ordered GaP0.5As0.5 in R3m, on the lattice of In2PAs
functional: PET-OMat-S+D3(BJ) (machine-learned potential)
bulk elastic modulus: 19 GPa

Hf3CoPd2Ge3 in Amm2, +1.5% shear strain between [010] and [100]
functional: PBE
computed VBM–CBM gap: 0.0 eV

Ge2Mn3Ru3 in Amm2
functional: PW91
computed VBM–CBM gap: 0.0 eV

ordered AlP0.75As0.25 in Amm2
functional: PBE
static dielectric constant: 11

2H-gallium(III) phosphide
functional: PBE+D3
cell volume per atom: 21 Å³/atom
measured: GaP (F-43m): volume 20.24 Å³/atom (diffraction)

wurtzite aluminum arsenide
functional: LDA
minimum optical phonon frequency ω_min at the Γ point (imaginary modes negative): 67.96 cm^-1
orientationally averaged electronic relative permittivity εr,∞: 9.473
measured: AlAs (F-43m): electronic permittivity 8.16

magnesium tin nitride in P3m1
functional: HSE06
computed VBM–CBM gap: 0.6 eV
measured: MgSnN2 (alloy, Fm-3m): band gap 2.3 eV

ordered Mg0.375Cd0.5Hg0.125Se in Pm, +2% biaxial strain in the (010) plane
functional: LDA
distance from selenium to the furthest atom in its first coordination sphere: 2.639 Å
out-of-plane strain ε⊥ for the (010) orientation: -2.129 %